Q: What does DFT-r2SCAN give for a neutral Ti vacancy in B2 TiRu (Pm$\bar{3}$m, #221) (32-atom cell, Ru-rich growth conditions)?
A: The energy of formation is 2.47 eV.

In experiments on GaP (P63mc), the band gap is 2.19 eV (nanostructure, film, 10 K, photoluminescence excitation).
Q: What does GLLB-SC give for hexagonal gallium(III) phosphide?
A: The theoretical band gap is 2.14 eV.

Task: estimate the HSEsol result for SnGe$_2$Se$_3$ (Cm, #8).
Answer: theoretical band gap 0.41 eV

Q: What does DFT-PBE give for LaYAl$_2$O$_6$ (R32, #155) (remark: doubtful)?
A: The electron band mass is 1.31 m_0.

Q: What does DFT-PBEsol give for YNb6Sn6 (P6/mmm) (remark: doubtful: it includes the strain energy of another functional's geometry)?
A: The ΔH$_f$ is -0.38 eV/atom.

Task: estimate the DFT-PBEsol result for the (100) surface of GaAl2AsSb2 (Imm2) (4.2 Å film).
Answer: E$_{vac}$ − E$_{CBM}$ 3.77 eV

Q: What does r2SCAN+rVV10 give for a sheet of Sn3Ge5S4Se4 (Pm) (1 layer) (remark: doubtful)?
A: The valence band maximum below the vacuum level is 5.00 eV.

Q: What does DFT (LDA) give for substitutional S on the P site (site 1 of 3) in Ga$_4$Al$_2$N$_3$P$_3$ (P3m1, #156) (1 of 9 replaced) (remark: doubtful)?
A: The total magnetization of the cell is 0.000 μB and the maximum spin magnetic moment on a single atom is 0.000 μB.

Q: What does SevenNet-0+D3(BJ) (machine-learned potential) give for Al substituting for Zn in CdZnTe2 (P3m1) (1 in 9)?
A: The substitutional energy is 0.04 eV.

Task: estimate the PET-MAD-S 1.6 (machine-learned potential) result for a sheet of Hf3Se5S.
Answer: average in-plane Young's modulus of the sheet 63.54 N/m

Q: What does PET-OMat-S (machine-learned potential) give for TiCo (Pm-3m)?
A: The average volume per atom is 13.3 Å³ per atom.

Q: What does DFT-PBE give for Co substituting for Ni in AgNiAl (I4mm) (1 in 9)?
A: The substitutional energy is 0.55 eV.

Task: estimate the DFT-PBEsol result for MnCo$_2$Ge(110) surface (Fm$\bar{3}$m, #225) (8.0 Å thick layer).
Answer: mean distance to the closest neighbouring atom 2.391 angstrom, geometric slab thickness excluding atomic radii 6.171 angstrom and minimum atomic pair distance r$_{min}$ 2.322 angstrom

Q: What does PBE+D3(BJ) give for a sheet of PtSiSe2TeS (Cm) (layer count 2) (remark: doubtful)?
A: The E$_{vac}$ − E$_{CBM}$ is 5.25 eV.

Q: What does PW91 give for InGaNAs(11$\bar{2}$0) surface (R3m, #160) (7.4 Å thick layer) (remark: doubtful: it includes the strain energy of another functional's geometry)?
A: The surface energy γ is -0.03 J m-2.

Q: What does DFT-r2SCAN give for a film, in (10$\bar{1}$0) orientation, of NaHg$_2$ (roughly 14 angstroms thick)?
A: The work function is 3.84 eV.

Q: What does SevenNet-0 (machine-learned potential) give for TaNbC2 (C2/m)?
A: The isotropic shear modulus μ (Hill approximation) is 133.4 GPa and the Young's modulus (Voigt–Reuss–Hill average) is 349.0 GPa.

Task: estimate the PET-OMAD-S (machine-learned potential) result for GaAl3B2N6 (Cm).
Answer: average volume per atom 9.8 Å³ per atom

Q: What does Stillinger-Weber (force field) give for Cd$_4$HgTe$_5$ (Imm2, #44) (remark: without LO-TO splitting)?
A: The highest optical phonon frequency at Γ is 202 1/cm.

Q: What does PET-OMAD-S+D3(BJ) (machine-learned potential) give for MgZn$_3$S$_2$Se$_2$ (P3m1, #156)?
A: The ΔH$_f$ is -0.85 eV/atom.

Task: estimate the AM05 result for substitutional Ge on the Al site in InAlO$_3$ (P6$_3$/mmc, #194) (1 of 6 replaced) (remark: doubtful: it includes the strain energy of another functional's geometry).
Answer: substitutional energy 4.88 eV

Task: estimate the DFT-PBE result for Mg$_2$ZnSiO$_5$ (Cmme, #67).
Answer: average volume per atom 10.8 Å³ per atom

Q: What does DFT-r2SCAN give for zircon-type scandium arsenate?
A: The ΔH$_f$ is -2.50 eV/atom.

Q: What does DFT-r2SCAN give for a film, in (101) orientation, of Al$_2$Cu (around 10 angstroms thick, outermost copper swapped out for iridium)?
A: The work function is 4.65 eV.

Q: What does DFT-PBE give for substitutional Sn on the As site (3-fold site) in RbLaAl$_2$As$_2$ (Pm, #6) (1 of 8 replaced)?
A: The substitutional energy is 1.21 eV.

Task: estimate the DFT-PBEsol result for TaNb$_3$(110) surface (Fm$\bar{3}$m, #225) (9.4 Å thick layer).
Answer: work function 4.69 eV

Q: What does DFT-PBEsol give for BaIr$_2$P$_2$ (I4/mmm, #139)?
A: The ΔH$_f$ is -0.90 eV/atom.

Q: What does DFT-PBEsol give for AuCuIn4 (I422)?
A: The electronic density of states near the Fermi level (within about 0.2 eV) is 0.370 states/eV per atom.

Task: estimate the HSE06@PBE result for LaYO3 (P-3m1).
Answer: theoretical largest eigenvalue gap in the neighborhood of the Fermi level 5.718 eV and theoretical HOMO-LUMO gap 5.718 eV

Task: estimate the PET-OMat-S+D3(BJ) (machine-learned potential) result for Ga$_4$Te$_3$S (P3m1, #156).
Answer: ΔH$_f$ -0.36 eV/atom

Q: What does DFT-PBEsol give for cubic rubidium tetrahydroborate(001) surface (F$\bar{4}$3m, #216) (10.4 Å thick layer)?
A: The surface energy γ is 0.12 J m-2.

Q: What does MACE-MPA-0 (machine-learned potential) give for K$_6$Cl$_5$Br (P2/m, #10)?
A: The bulk elastic modulus is 16 GPa.